- InAl2PAs2 in I-4m2, -3% [110] uniaxial strain: PBEsol average volume per atom 23.4 Å^3/atom
- hafnium tantalum palladium silicide (HfTaPdSi2) in Cm: BEEF-vdW average volume per atom 16.0 Å^3/atom
- vanadium in Pm-3n: r²SCAN average volume per atom 13.6 Å^3/atom; vs measured: V (Im-3m): volume 13.94 Å³/atom (diffraction)
- calcium thallium tin selenide (CaTl2SnSe4) in I-42m: PBE0-1/3 average volume per atom 29.7 Å^3/atom